First-principles data

## In2PN (P-4m2), P-site Ge, 1-in-8 replacement
DFT-PBE results
a-axis lattice constant: 3.873 Å
unit-cell edge length c: 5.604 Å
average nearest-neighbor distance at the 4-coordinate dopant site: 2.591 Å
relative change in volume per atom: 0.906 %

## NbW2Mo2 (C2/m)
DFT-PBE results
V/N: 16.3 Å3/atom

## RhCo (P-6m2), (11-20) surface, 6.5 Å thick layer
PET-OMat-S (machine-learned potential) results
E_surf: 2.37 J m⁻²

## manganese phosphorus triselenide (MnPSe3) (R-3), freestanding sheet, layer count 1
rev-vdW-DF2 results
remark: not the ground state
workfunction: 5.02 eV

## AgAlSSe (Cc), (010) surface, 4.2 Å film
PBE0@PBE results
computed energy band gap: 4.46 eV

## PtPdCo2Si3Ge (Pm)
DFT-PBE results
computed energy band gap: 0.00 eV

## HfVSi (P4/nmm)
AM05 results
density of electronic states g(E) within roughly 0.4 eV on either side of the Fermi level: 0.476 states/eV per atom

## CoNiCu (P3m1)
PET-OMat-S (machine-learned potential) results
remark: without LO-TO splitting
highest-frequency Γ mode without LO–TO splitting: 267 cm-1

## 3C-elemental silver
DFT-PBEsol results
mean Fermi velocity ⟨v_F⟩: 13.81 10⁵ m/s

## gamma-GaSe (R3m), sheet, 1 layer
HSE06@PBE results
computed energy band gap: 2.85 eV
experiment: GaSe (R3m): band gap = 3.5 eV (film, doped, 1 layer, 77 K, Scanning tunnelling spectroscopy)

## In6P5As (C222)
PET-OMat-S (machine-learned potential) results
shear modulus (VRH average): 30.41 GPa
E_VRH: 77.33 GPa

## yttrium niobate (YNbO4) (P2/c), (0 0 1) surface, 8.0 Å thick layer
DFT (LDA) results
electron affinity (EA): 4.20 eV